Computed values

## InRuCo2C (Cmmm, #65)
HISS results
calculated band gap: 0.00 eV

## YMnC2 (P63/mmc), (11-20) surface, 6.7 Å film
GGA-PBEsol results
calculated band gap: 0.00 eV

## Zr4Ta2SiC4 (C2/m, #12)
BEEF-vdW results
volume: 14.7 Å³/atom

## Ta8Cr (I4/mmm), (110) surface, 20.6 Å film
vdW-DF3-opt2 results
work function: 4.95 eV

## HfTi3V6Mo4 (Cm, #8)
HSE results
formation energy: 0.04 eV/atom

## Ru2AlSi(110) slab (P4/mmm, #123), thickness t = 6.2 Å
GGA-PBEsol results
work function: 4.84 eV

## Zn2Cr3O8 (C2/m, #12)
PBEsol+SOC results
density of states within about 0.4 eV of the Fermi level: 0.493 states/eV per atom
largest spin moment on one atom: 2.109 μB
largest orbital moment on one atom, in size: 0.044 μB

## Bi2Se2Te, substitutional sulfur on the selenium site (3-fold site) in a sheet, S doping level: 12.5%
HSE results
height between the outermost atoms: 7.095 Å
mean distance from the doped site to its 3 nearest neighbours: 2.740 Å
change in area per atom: -0.590 %

## Mn2CoNi (I-4m2, #119)
r²SCAN results
remark: doubtful: it relaxed to a cell whose proportions differ from the given one's by over 8%
formation energy: -0.03 eV/atom

## Ga3B2P3Sb2 (R3m)
LDA results
density of states within about 0.2 eV of the Fermi level: 0.116 states/eV per atom

## Au3Sn4(100) slab (C2/m, #12), thickness t = 3.8 Å
GGA-PBEsol results
density of states within about 0.2 eV of the Fermi level: 0.652 states/eV per atom

## YPd2Ge2(100) slab (I4/mmm, #139), thickness t = 4.2 Å
GGA-PBEsol results
remark: doubtful
density of states within about 0.2 eV of the Fermi level: 0.611 states/eV per atom

## Cu5Zn2Al, slab model of the (100) surface, film thickness ca. 7 Å, Miller indices {110} in the underlying tetragonal lattice, In substitution at the outermost Al positions
GAM results
work function: 4.17 eV

## BeZn4S5(11-20) slab (R3m, #160), thickness t = 7.4 Å
r²SCAN results
ionization energy: 6.42 eV

## Zr6AlN(11-20) slab (R-3, #148), thickness t = 8.4 Å
r²SCAN results
mean distance to the nearest neighbour: 2.308 Å
distance between the film's outermost nuclei: 7.365 Å
shortest distance between two atoms: 2.092 Å

## ZrCoSi (P21/m)
r²SCAN results
shortest distance between two atoms: 2.300 Å

## Cd3Zn4Te7 (R3m, #160), neutral cadmium vacancy (site 3 of 3), relative to the pure elements, supercell of 42 atoms
MACE-MPA-0 (machine-learned potential) results
formation energy: 1.70 eV

## GaAl2PAs2(100) slab (Immm, #71), thickness t = 7.2 Å
r²SCAN+D4 results
density of states within about 0.2 eV of the Fermi level: 0.206 states/eV per atom

## HfPt3Pd4 (Immm)
LDA results
calculated band gap: 0.00 eV

## V4AlSe8(001) slab (F-43m, #216), thickness t = 5.0 Å
r²SCAN results
spin polarisation near the Fermi level: 100 %
largest spin moment on one atom: 1.798 μB

## FeAl (Pm-3m), W substituting for Al, 1 in 16
GGA-PBEsol results
substitution energy: -0.25 eV

## CaRh2Ge2(100) slab (P4/nmm, #129), thickness t = 4.2 Å
GGA-PBEsol results
surface energy: 1.31 J/m2

## Cd5Se3Te2 (I-4m2), (100) surface, 4.4 Å film
r²SCAN results
electron affinity: 3.60 eV

## Pt4NiAu (P4/mmm)
PET-OMat-S (machine-learned potential) results
volume: 15.2 Å³/atom

## zinc oxide (ZnO) (Pbca, #61), (001)-oriented surface, thickness t = 8.4 Å
HSEsol results
calculated smallest direct gap: 2.749 eV
experiment: bulk ZnO (P63mc): band gap 3.37 eV (powder, 10 K, photoluminescence)

## Pt3Au (C2/m, #12), substitutional cadmium on the gold site, 1/9 substitution
GGA-PBEsol results
substitution energy: -0.90 eV

## Hf2Zr3S7Se3, V substituting for Hf (next to 2 S and 4 Se) in a sheet, 1 in 4
HSE results
ionization energy: 6.56 eV

## Sc4Ru2PdGa (R-3m, #166), substitutional copper on the ruthenium site, 1/8 substitution
r²SCAN results
density of states within about 0.4 eV of the Fermi level: 0.486 states/eV per atom

## Hf2RuSi2(100) slab (P4/mbm, #127), thickness t = 12.5 Å
r²SCAN results
density of states within about 0.2 eV of the Fermi level: 0.536 states/eV per atom

## BaAu4In6 (P-6m2, #187)
SOGGA results
remark: doubtful
density of states within about 0.4 eV of the Fermi level: 0.389 states/eV per atom

## BaMg2Ga6 (Immm, #71), substitutional potassium on the barium site, 1/4 substitution
r²SCAN results
lattice constant a: 4.318 Å
lattice constant b: 7.593 Å
lattice constant c: 12.01 Å
mean distance from the doped site to its 12 nearest neighbours: 3.462 Å
change in volume per atom: -0.625 %

## RbPb2Br5 (Fmmm, #69), substitutional indium on the lead site, 1/8 substitution
r²SCAN results
lattice constant a: 11.95 Å
lattice constant b: 11.99 Å
lattice constant c: 14.87 Å
mean distance from the doped site to its 8 nearest neighbours: 3.212 Å
change in volume per atom: -0.219 %